crystal & space group & case & functional & remark & theoretical largest E$_g$ near the Fermi energy [eV] & theoretical E$_{LUMO}$ − E$_{HOMO}$ [eV] & lab value \\
\hline
Sb2Se2Te & R-3m & P substituting for Sb, 1 in 14 & HSE06 & - & 0.956 & 0.956 & - \\
tetragonal InTe & I4/mcm & - & HISS & doubtful & 0.401 & 0.401 & band gap 0.22 eV (polycrystal, optical absorption) \\
ZrTe$_2$S$_6$ & C2/m, #12 & substitutional bismuth impurity at the tellurium site, 1 of 6 replaced & HSE06+D3(BJ) & - & 1.417 & 0.000 & - \\
Cd$_3$HgZn$_3$S$_7$ & R3m, #160 & neutral zinc vacancy (site 1 of 3), 42-atom host supercell & PBEsol & - & 0.667 & 0.000 & - \\